Simulation summary

1. YNiAl4 [Cmcm, #63]: r²SCAN enthalpy of formation -0.6 eV atom⁻¹ [measured: formation enthalpy = -327 kJ/mol (high-temperature direct synthesis calorimetry)]
2. Heusler Pd2HfIn: r²SCAN enthalpy of formation -0.7 eV atom⁻¹
3. SrAu4Zn [P-6m2, #187]: r²SCAN+rVV10 enthalpy of formation -0.4 eV atom⁻¹
4. LiPd2CuH [P4/mmm, #123]: r²SCAN enthalpy of formation -0.3 eV atom⁻¹
5. K2Li2(SeO3)(SeO4) [Pc]: r²SCAN enthalpy of formation -1.6 eV atom⁻¹
6. perovskite LaScO3: r²SCAN enthalpy of formation -3.8 eV atom⁻¹
7. Tc4Fe2GeSb [R-3m, #166]: r²SCAN enthalpy of formation 0.0 eV atom⁻¹
8. Li9Cu4Cl7 [Cmmm, #65]: optB86b-vdW enthalpy of formation -1.4 eV atom⁻¹
9. LuNiIrB [P3212, #153]: r²SCAN enthalpy of formation -0.7 eV atom⁻¹
10. Ba2HgO3 [Immm]: r²SCAN+rVV10 enthalpy of formation -2.1 eV atom⁻¹
11. InAsO4·H2O [P-1, #2]: r²SCAN+rVV10 enthalpy of formation -1.5 eV atom⁻¹
12. MgPd2Cu [I4/mmm]: r²SCAN enthalpy of formation -0.5 eV atom⁻¹